First-principles data

With r²SCAN, we obtain for La2SnO2 (I4/mmm) (remark: has imaginary modes; without LO-TO splitting) a highest zone-center phonon frequency of 450 cm⁻¹. Calculations on ZnHfN2 (I-42d) with r²SCAN (remark: without LO-TO splitting) yield a highest zone-center phonon frequency of 753 cm⁻¹. When SrS (NaCl type, Fm-3m) is measured, the zone-centre TO phonon is 194 cm⁻¹. With r²SCAN, we obtain for SrS (Pm-3m) (remark: without LO-TO splitting) a highest zone-center phonon frequency of 125 cm⁻¹. With r²SCAN+rVV10, we obtain for C10H14N8NiO2 (C2/m) (remark: has imaginary modes; without LO-TO splitting) a highest zone-center phonon frequency of 3168 cm⁻¹. Calculations on In2Cr2F7 (Cmmm) with r²SCAN+U+rVV10 (remark: has imaginary modes; without LO-TO splitting) yield a highest zone-center phonon frequency of 391 cm⁻¹. With r²SCAN+U, we obtain for TiW(PO4)3 (R3c) (remark: has imaginary modes; without LO-TO splitting) a highest zone-center phonon frequency of 1279 cm⁻¹. In the lab, CuGeO3 (orthorhombic, non-dimerized, Pmma) shows a highest zone-centre phonon of 890.9 cm⁻¹ (single crystal, inelastic neutron scattering). Calculations on CuGeO3 (P21/c) with r²SCAN (remark: without LO-TO splitting) yield a highest zone-center phonon frequency of 771 cm⁻¹. Calculations on K2TeI6 (P2_1/c) with r²SCAN+rVV10 (remark: without LO-TO splitting) yield a highest zone-center phonon frequency of 157 cm⁻¹. With r²SCAN+rVV10, we obtain for MgCdSe2 (P-4m2) (remark: without LO-TO splitting) a highest zone-center phonon frequency of 288 cm⁻¹. With r²SCAN+rVV10, we obtain for SnH5C2PO3 (Cc) (remark: without LO-TO splitting) a highest zone-center phonon frequency of 3101 cm⁻¹. Calculations on Co2TiSi (Fm-3m) with r²SCAN (remark: without LO-TO splitting) yield a highest zone-center phonon frequency of 328 cm⁻¹. With r²SCAN, we obtain for CuFeS2 (I-42d) (remark: without LO-TO splitting) a highest zone-center phonon frequency of 361 cm⁻¹. With r²SCAN, we obtain for BaGe2O5 (Cmce) (remark: without LO-TO splitting) a highest zone-center phonon frequency of 890 cm⁻¹. Calculations on SrCaMgSbAs (Cmc2_1) with r²SCAN+rVV10 (remark: without LO-TO splitting) yield a highest zone-center phonon frequency of 275 cm⁻¹. Calculations on PrNiSb2 (P4/nmm) with r²SCAN (remark: has imaginary modes; without LO-TO splitting) yield a highest zone-center phonon frequency of 207 cm⁻¹. With r²SCAN, we obtain for Co2GeS4 (Fd-3m) (remark: without LO-TO splitting) a highest zone-center phonon frequency of 340 cm⁻¹.